SiSe2 (C2221) was studied in PBEsol+D3(BJ) (remark: doubtful: it relaxed to a cell whose proportions differ from the given one's by over 8%), where its V/N equals 27 Å³/atom. In experiments on SiSe2 (Ibam), the volume is 28.28 Å³/atom (diffraction).
Within LDA, HgGeS (P3m1, trigonal) (-1.2% biaxial strain parallel to (0001)) (remark: doubtful: it relaxed to a cell whose proportions differ from the given one's by over 8%) is found to have a V/N of 22 Å³/atom.